[B3LYP] MoS₂Se₂W (P6̄m2, No. 187), -1% uniaxial strain along [1-100]: computed bandgap = 1.47 eV; vs measured: MoS2Se2W (alloy, P63/mmc): optical gap = 1.74 eV (nanostructure, UV-Vis absorbance)
[HSE06@PBE] calcite-type gallium orthoborate (R3̄c, No. 167): computed bandgap = 5.55 eV
[DFT-HSE06] ordered Mg₀.₂₅Zn₀.₇₅S (P3m1, No. 156), -1.5% biaxial strain in the (0001) plane: computed bandgap = 3.61 eV; vs measured: Mg0.25Zn0.75S (alloy, P63mc): band gap = 3.95 eV (film, 300 K, optical transmission)
[vdW-DF2] TiGe3O8 (C2/m): computed bandgap = 1.14 eV
[DFT-r2SCAN] rock-salt strontium monotelluride (Fm3̄m, No. 225), +1% uniaxial strain along [111]: computed bandgap = 2.17 eV; vs measured: unstrained SrTe (Fm-3m): smallest direct gap = 3.6 eV (optical spectroscopy)
[DFT-PBEsol] PtNi₃Pd₂Si₂ (platinum nickel palladium silicide) (Pm, No. 6): computed bandgap = 0.00 eV
[HSEsol] ordered SnSe₀.₈₇₅Te₀.₁₂₅ (C2/m, No. 12): computed bandgap = 0.00 eV
[DFT-r2SCAN] ordered HfSi₀.₇₅Ge₀.₂₅ (P2/m, No. 10), on the lattice of Ti4Si3Ge: computed bandgap = 0.00 eV
[HSE03] LuS₂Se₂Ta, atomically thin sheet: computed bandgap = 0.29 eV
[rev-vdW-DF2] ZrTaTe₄ (zirconium tantalum telluride) (P3̄m1, No. 164), +1.5% uniaxial strain along [11-20], other dimensions held: computed bandgap = 0.00 eV
[DFT (LDA)] cadmium(II) telluride (P6₃/mmc, No. 194): computed bandgap = 0.00 eV; vs measured: CdTe (F-43m): band gap = 1.45 eV (298 K)
[DFT-PBE] ordered PdTe₀.₅Se₁.₅ (P2₁, No. 4), +0.8% biaxial strain in the (010) plane: computed bandgap = 0.00 eV
[GW (G0W0@PBE)] rhombohedral molybdenum(IV) sulfide, at 1 GPa: computed bandgap = 1.05 eV
[DFT (LDA)] Al₂NbO₁₂Pb₄Ta (I4/mmm, No. 139), on the lattice of Ba4Al2TaNbO12: computed bandgap = 1.29 eV
[rev-vdW-DF2] HfMoS₃Te (P3m1, No. 156): computed bandgap = 0.00 eV
[PBEsol+D3(BJ)] As₂Ga₄PSb (Pm, No. 6), -1.2% biaxial strain in the (001) plane: computed bandgap = 0.00 eV
[DFT-r2SCAN] SSeTi, atomically thin sheet, -1.2% uniaxial strain in its plane, at right angles to a shortest lattice vector: computed bandgap = 0.00 eV
[HSE06@PBE] trihafnium tetranitride (Fd3̄m, No. 227): computed bandgap = 2.00 eV; vs measured: Hf3N4 (I-43d): band gap = 2.05 eV (soft X-ray absorption and emission spectroscopy)
[DFT (LDA)] AlBN2 (Pmma): computed bandgap = 2.33 eV
[GW (G0W0@LDA)] rhombohedral potassium niobium oxide: computed bandgap = 3.59 eV
[AM05] In₂TiMoO₆ (indium titanium molybdenum oxide) (P4/mmm, No. 123), on the lattice of Li2TiMoO6: computed bandgap = 0.00 eV
[PBE+SOC] lead titanium oxide (Amm2, No. 38), +2% biaxial strain in the (001) plane, other dimensions held: computed bandgap = 2.36 eV
[r2SCAN+rVV10] ordered GaTe₀.₅Se₀.₅ (R3m, No. 160): computed bandgap = 0.62 eV; vs measured: GaTe0.5Se0.5 (alloy, monoclinic, C2/m): band gap = 1.8 eV (nanostructure, photoluminescence)
[DFT-PBEsol] gadolinium(III) oxide (P4̄m2, No. 115): computed bandgap = 1.22 eV; vs measured: Gd2O3 (Ia-3): band gap = 5.3 eV (approximate)